At the HSE06 level, Ga4N2PAs (space group Cm) shows a calculated band gap of 0.0 eV.
At the PBEsol+SOC level, USb (space group Fm-3m) shows a calculated band gap of 0.0 eV. Experimentally, it has a band gap of 0 eV (NaCl type, metallic, no gap).
According to PBEsol, a (001) surface slab of CoNi (t_film ≈ 8 Å, surface ∥ parent {10-11}_hex, Ir replacing the outermost Co) has a calculated band gap of 0.0 eV.
According to r2SCAN, the ordered ZnSn0.5Si0.5N2(110) surface (space group Pmn21, orthorhombic) (film 8.4 angstroms in thickness) has a calculated band gap of 0.8 eV.
At the HSE06 level, the (110) surface of Sc4FeGa (space group C2/c) (12.5 Å film) shows a calculated band gap of 0.0 eV.
According to HSE06, the Hf2TaSi2(100) surface (space group P4/mbm, tetragonal) (film 6.8 angstroms in thickness) has a calculated band gap of 0.0 eV.
At the HSE12s level, the YSc2Ni3(110) surface (space group P4/mmm, tetragonal) (film 6.8 angstroms in thickness) shows a calculated band gap of 0.0 eV.
At the r2SCAN level, the Sn2HgS3(001) surface (space group I4/mmm, tetragonal) (film 17.7 angstroms in thickness) shows a calculated band gap of 0.0 eV.
At the r2SCAN+D3(BJ)-ATM level, a 2D sheet of diindium pentatelluride (space group C2/m, monoclinic) (2-layer) shows a calculated band gap of 1.1 eV.
At the HSE06 level, the Pb2CdSe3(10-10) surface (space group P-3m1, trigonal) (film 14.6 angstroms in thickness) shows a calculated band gap of 1.4 eV.
At the HSE06 level, the alpha-BaCu2Se2(001) surface (film 21.3 angstroms in thickness) shows a calculated band gap of 1.6 eV. As measured, BaCu2Se2 (Pnma) has an optical gap of 1.8 eV (roughly, at room temperature, by optical transmission and diffuse reflectance, on a polycrystal).
According to HSE06, ordered Cd0.6Hg0.4Se0.4Te0.6 (space group Cm, monoclinic) has a calculated band gap of 0.7 eV.
According to HSE12, the (100) surface of ScRhAu2 (space group I4/mmm) (5.8 Å film) has a calculated band gap of 0.0 eV.
At the HSE06 level, the (001) surface of Y4CoAg (space group C2/c) (11.6 Å film) shows a calculated band gap of 0.0 eV.
At the HSEsol+SOC level, a 2D sheet of LaGeI (space group P-3m1, trigonal) (2-layer) shows a calculated band gap of 0.0 eV.
According to PBEsol, the Ga3Al2N2As3(11-20) surface (space group R3m, rhombohedral) (film 7.3 angstroms in thickness) has a calculated band gap of 1.1 eV.
According to LDA, a 2D sheet of AgBrCl (space group P21/m, monoclinic) (1-layer-thick film) has a calculated band gap of 0.0 eV.
At the HISS level, W8Cr (space group I4/mmm, tetragonal) shows a calculated band gap of 0.0 eV.
According to HSE12s, ordered TiI2.5Br0.5 (space group Amm2, orthorhombic) has a calculated band gap of 1.5 eV.
At the evGW0@PBEsol level, Sb2Ge2O7 (space group C2/m, monoclinic) shows a calculated band gap of 3.0 eV.
At the r2SCAN level, the (010) surface of PtGeSb (space group P21/c) (9.7 Å film) shows a calculated band gap of 0.0 eV.
According to GAM, the (010) surface of ZrCuGa (space group Pnma) (8.3 Å film) has a calculated band gap of 0.0 eV.
According to HSE06, AuO (space group I41/a, tetragonal) has a calculated band gap of 1.2 eV.
According to HSE06, the MgZnGa(010) surface (space group C2/m, monoclinic) (film 8.5 angstroms in thickness) has a calculated band gap of 0.0 eV.
At the HSE06 level, the (101) surface of Zr3RuFe2 (space group P4/mmm) (9.0 Å film) shows a calculated band gap of 0.0 eV.
At the r2SCAN level, BaAs3 (space group C2/m) shows a calculated band gap of 0.0 eV.
According to LDA, the ZnGaNO(010) surface (space group Pmc21, orthorhombic) (film 11.2 angstroms in thickness) has a calculated band gap of 1.1 eV.
At the r2SCAN level, the LaNiCuGa(11-20) surface (space group R3m, rhombohedral) (film 4.2 angstroms in thickness) shows a calculated band gap of 0.0 eV.
At the HISS level, KNi2TeSe (space group Cmcm, orthorhombic) shows a calculated band gap of 0.0 eV.
At the HSE06 level, the MoNiCu2(110) surface (space group P4mm, tetragonal) (film 7.3 angstroms in thickness) shows a calculated band gap of 0.0 eV.
At the r2SCAN level, the (100) surface of MgSc2Sn2 (space group P4/mbm) (7.4 Å film) shows a calculated band gap of 0.0 eV.
At the HSE06 level, InMnI3 (space group C2/m, monoclinic) (remark: not the ground state) shows a calculated band gap of 2.8 eV.